Calculated properties

1. L10 MnNi (P4/mmm), at 6 gigapascals: r2SCAN meta-GGA (remark: doubtful: the run may have ended in a false, metastable or unconverged electronic or spin state) volume 12 Å³ per atom [experiment: MnNi (P4/mmm) at ambient pressure: volume 11.89 Å³/atom (diffraction)]
2. wurtzite SiGe (P6<sub>3</sub>mc): PET-OMAD-S (machine-learned potential) volume 21 Å³ per atom
3. TaNbCo<sub>6</sub> (P4/mmm): DFT (PBEsol) volume 12 Å³ per atom
4. cubic indium(III) phosphide (F-43m), under uniaxial strain of -1.5% in the [110] direction: DFT (PBE) volume 27 Å³ per atom [experiment: unstrained InP (F-43m): volume 25.03 Å³/atom (diffraction)]
5. LiC (F-43m): PET-OMat-S (machine-learned potential) volume 14 Å³ per atom [experiment: LiC (Immm): volume 11.99 Å³/atom (diffraction)]
6. B2 nickel monoaluminide: PET-OMat-S (machine-learned potential) volume 12 Å³ per atom [experiment: volume 11.96 Å³/atom (diffraction)]
7. Al<sub>3</sub>NPSb (P3m1), under uniaxial strain of +1.5% in the [11-20] direction: TPSS volume 19 Å³ per atom
8. YCuOTe (P3m1): DFT (PBE) volume 21 Å³ per atom
9. Mn<sub>5</sub>FeGe<sub>2</sub> (Amm2): DFT-LDA volume 11 Å³ per atom
10. Pd<sub>4</sub>C (Pm-3m): PET-OMat-S (machine-learned potential) volume 14 Å³ per atom
11. CdZn<sub>4</sub>Te<sub>5</sub> (I-4m2), ε<sub>biax</sub> = +1.5% in the (001) plane: bond-order (force field) volume 29 Å³ per atom
12. TaNbGe<sub>4</sub> (F222): DFT (PBEsol) volume 16 Å³ per atom
13. WAs (P6<sub>3</sub>mc): r2SCAN meta-GGA volume 17 Å³ per atom
14. TiSi (Cmmm), at 2.5 GPa: DFT-LDA volume 14 Å³ per atom
15. Al<sub>6</sub>P<sub>5</sub>As (P3m1): PET-MAD-S 1.6 (machine-learned potential) volume 21 Å³ per atom
16. Pt3Pd2Ni2 (R3m): MACE-MPA-0 (machine-learned potential) volume 14 Å³ per atom
17. tin carbide (SnC) (P6<sub>3</sub>/mmc): PBE+D3(BJ) volume 22 Å³ per atom
18. CuGaSeTe (I2<sub>1</sub>2<sub>1</sub>2<sub>1</sub>): PBEsol+D3 volume 24 Å³ per atom
19. CuAu-I-type Ga<sub>2</sub>AsSb, ε<sub>biax</sub> = +1.2% in the (001) plane: DFT (PBEsol) volume 26 Å³ per atom
20. IrCu (P-6m2): r2SCAN meta-GGA volume 13 Å³ per atom
21. nevskite (bismuth monoselenide), ε<sub>biax</sub> = +0.8% in the (0001) plane: PBE+D3(BJ) volume 29 Å³ per atom [experiment: unstrained BiSe (Fm-3m): volume 26.87 Å³/atom (diffraction)]
22. Pd<sub>2</sub>Ni<sub>6</sub>Ge<sub>7</sub>Si (Pm): r2SCAN meta-GGA volume 14 Å³ per atom
23. TiMo<sub>3</sub>Se<sub>4</sub>Te<sub>4</sub> (P3m1), ε<sub>biax</sub> = -2% in the (0001) plane: PBE+D3(BJ) volume 21 Å³ per atom
24. Re<sub>2</sub>S<sub>3</sub>Te (P3m1): PBE+D3(BJ) volume 19 Å³ per atom
25. Ta4Nb2Ni7 (R-3m): DFT (PBE) volume 14 Å³ per atom
26. Pd<sub>2</sub>TeSe (P-6m2), at 3 gigapascals: DFT (PBEsol) volume 22 Å³ per atom
27. cubic cesium lead trifluoride, ε<sub>biax</sub> = +1.5% in the (001) plane: PBE+D3(BJ) volume 24 Å³ per atom [experiment: unstrained CsPbF3 (Pm-3m): volume 22.12 Å³/atom (diffraction)]
28. Fe<sub>3</sub>Rh<sub>2</sub>Co<sub>3</sub>Ga<sub>2</sub> (P4mm): DFT (PBE) volume 13 Å³ per atom
29. L12 Au<sub>3</sub>Li: DFT (PBEsol) volume 16 Å³ per atom [experiment: volume 15.68 Å³/atom (diffraction)]
30. W4S3Se2Te3 (Pm), +1.5% biaxial strain in the (001) plane: r²SCAN+rVV10 volume 23 Å³ per atom
31. Mg2SSe (Cm): r2SCAN meta-GGA volume 24 Å³ per atom
32. Na<sub>2</sub>ScBiSb (P4/nmm), at 0.5 gigapascals: PET-OMAD-S (machine-learned potential) volume 29 Å³ per atom